Computed values

Sn3GeSi2N8 (space group Imm2) was studied in PBEsol, where its mh* (harmonic average over directions) equals 0.830 m0. Si2GeSn (space group Pm) was studied in GFN1-xTB (tight binding) (remark: without LO-TO splitting), where its maximum zone-center phonon frequency (no LO-TO splitting) equals 490 1/cm. CoNiAl (space group I4mm) (ε_[110] = -1.5%, uniaxial) was studied in PBE, where its volume equals 11.6 Å^3/atom. Within PBE, Al3InP4 (space group Amm2) (ε_[100] = +0.75%, uniaxial) is found to have a volume of 22.2 Å^3/atom. Within r²SCAN+rVV10, Pb3Zr2TiO9 (space group Amm2) (remark: doubtful) is found to have an electron band mass of 1.94 m0. Within PBEsol, TiRuNiAl (space group P4mm) is found to have a wavenumber of the lowest-lying optical phonon at the Brillouin zone centre (negative if imaginary) of 171.1 1/cm. LiNbO3-type MgSnO3 (ε_[0001] = -3%, uniaxial) was studied in PET-OMat-S (machine-learned potential), where its E(ε) − E(0) equals 6.423 meV/atom and its uniaxial stress (+ tensile, − compressive) equals -5.848 GPa. Mo2GaC MAX phase (space group P6_3/mmc) was studied in r2SCAN, where its lattice parameter a equals 3.063 Å, its cell parameter along the c axis equals 13.07 Å, its crystal density equals 8.557 g cm⁻³, its average nearest-neighbor distance equals 2.275 Å, its shortest Mo–neighbor distance in the first coordination shell equals 2.117 Å and its d_max from Mo to its first coordination shell equals 2.117 Å. As measured, it has a = 3.01, c = 13.18 Å (powder) and a density of 8.79 g/cm³ (theoretical density from lattice parameters).